{"compound": "disilicon dinitride oxide", "space_group": "Cmc21", "method": "PW91", "volume [Å³/atom]": 12.1, "experimental value": "volume 11.76 Å³/atom (diffraction)"}
{"compound": "TiW2MoS8", "space_group": "P3m1", "method": "DFT (PBE)", "theoretical electronic band gap [eV]": 0.00}
{"compound": "lithium zinc phosphide", "space_group": "F-43m", "method": "PBEsol+D3", "minimum optical phonon frequency ω_min at the Γ point (imaginary modes negative) [1/cm]": 257.2}
{"compound": "Ti2SiGe", "space_group": "Pmmm", "system": "(001) biaxial strain, ε = -0.5%", "method": "rev-vdW-DF2", "volume [Å³/atom]": 15.2}
{"compound": "SnSiC2", "space_group": "P63mc", "system": "+4.5% shear strain between [1-100] and [0001]", "method": "HSE06 hybrid DFT", "theoretical direct gap Eg,dir [eV]": 3.053}
{"compound": "iron metagermanate clinopyroxene", "method": "PBE+U", "net spin moment [μB per atom]": 0.00}
{"compound": "TaMoN2", "space_group": "C2/m", "method": "PET-MAD-S 1.6 (machine-learned potential)", "remark": "without LO-TO splitting", "top zone-centre optical mode [1/cm]": 561}
{"compound": "YInN2", "space_group": "Imm2", "method": "SevenNet-0 (machine-learned potential)", "K0 [GPa]": 155}
{"compound": "HfZrTi2Ir4Si4", "space_group": "Pm", "system": "+3% [100]/[010] shear strain", "method": "DFT (PBE)", "density of states N(E) averaged over approximately EF ± 0.4 eV [states/eV per atom]": 0.601, "ΔE vs. the undeformed cell [meV atom⁻¹]": 4.814, "tangential stress [GPa]": 3.353}
{"compound": "Zr5CN4", "space_group": "C2/m", "system": "(100) biaxial strain, ε = +2%", "method": "MACE-MPA-0 (machine-learned potential)", "volume [Å³/atom]": 12.7}
{"compound": "β-LiAl", "space_group": "Fd-3m", "system": "+1.5% biaxial strain in the (001) plane", "method": "DFT (PBE)", "theoretical electronic band gap [eV]": 0.00, "experimental value": "unstrained LiAl (NaTl type, Fd-3m): band gap 0 eV (metallic, no gap)"}
{"compound": "L12 NbCo3", "space_group": "Pm-3m", "system": "at 7.5 GPa", "method": "PET-OMat-S (machine-learned potential)", "longitudinal sound velocity vl (polycrystalline) [km/s]": 6.555, "S-wave velocity of the polycrystalline material [km/s]": 3.614, "Debye characteristic temperature from elastic data [K]": 528.1}
{"compound": "HfZrSe4", "space_group": "Cmmm", "method": "PET-OMAD-S (machine-learned potential)", "energy difference ΔE with respect to the P-4m2 phase [meV atom⁻¹]": -141.2}
{"compound": "GeSiO4", "space_group": "P-421m", "system": "+1% uniaxial strain along [001]", "method": "DFT (PBEsol)", "ΔE vs. the undeformed cell [meV atom⁻¹]": 1.275, "uniaxial tensile stress (negative in compression) [GPa]": 4.902}
{"compound": "tin telluride", "space_group": "P63/mmc", "method": "optB86b-vdW", "hole eff. mass (directional harmonic avg.) [m0]": 0.097, "experimental value": "SnTe (Fm-3m): hole mass 0.07 m_e"}
{"compound": "La2YAlO6", "space_group": "P4/mmm", "method": "HSE06@PBE", "theoretical electronic band gap [eV]": 3.78}